DFT results

LaIrGe (space group P-6m2)
functional: HSE06
min. optical phonon freq. at Γ (imag. as negative): 60.45 cm⁻¹

MoCu₂Au₂ (space group P3̄m1, no. 164), cell parameters taken from MoPd₂Au₂
functional: r²SCAN
remark: without LO-TO splitting
maximum zone-center phonon frequency (no LO-TO splitting): 215 cm⁻¹

Na₃H₂F (space group Immm, no. 71)
functional: r²SCAN
ΔE_f: -1.2 eV per atom

SrBiPO₆ (space group P312, no. 149), cell parameters taken from BaBiPO₆
functional: r²SCAN
remark: without LO-TO splitting
maximum zone-center phonon frequency (no LO-TO splitting): 678 cm⁻¹

D019 Fe₃Sn, under +1.8% shear between [112̄0] and [0001]
functional: HISS
total magnetic moment per atom: 2.2 μB/atom
observed: unstrained Fe3Sn (P63/mmc): saturation moment per atom 1.7 μB (single crystal, 2 K, SQUID magnetometry)

RbKIn₂PbSn (space group Imm2, no. 44)
functional: MACE-MPA-0 (machine-learned potential)
volume: 37 Å^3/atom

ScCo₄Au (space group F4̄3m, no. 216)
functional: PBEsol
remark: without LO-TO splitting
maximum zone-center phonon frequency (no LO-TO splitting): 329 cm⁻¹

Ti2CAs (space group R-3m)
functional: MS-PBEl
theoretical E_gap: 0.0 eV